First-principles data

CdGa2O4 [P-42m] by hybrid DFT (HSE06) -> computed band gap 3.11 eV [experiment: CdGa2O4 (Fd-3m): band gap 3.5 eV (powder, diffuse reflectance)]
beta-CoGa, uniaxially strained by -1% along [001] by DFT (LDA) -> computed band gap 0.00 eV
Fr2CdH4 [I4/mmm], under +5.4% shear between [001] and [110] by DFT (r2SCAN) -> computed band gap 1.88 eV
Hg3Mg3ZnSe7 [R3] by hybrid DFT (HSE06) -> computed band gap 1.65 eV
Zr8Co2NiPt [P422] by HSE03 -> computed band gap 0.00 eV
Sc3AlN4 [R-3m] by DFT-PBEsol -> computed band gap 0.15 eV
KSeBiS [Cm] by GW (G0W0 from r2SCAN) -> computed band gap 1.55 eV
Ca6SnPbNF [F-43m] by revTPSS -> computed band gap 0.20 eV
stannite-type Cu2CdSnTe4 by hybrid DFT (HSE06) -> computed band gap 0.66 eV
Cs2Li4Br5Cl [I-42m], at 0.5 GPa by hybrid DFT (HSE06) -> computed band gap 5.92 eV
KNa3TiS4 [P-43m] by hybrid DFT (HSE06) -> computed band gap 3.81 eV
Ga7P4As2Sb [R3m] by DFT (r2SCAN) -> computed band gap 0.22 eV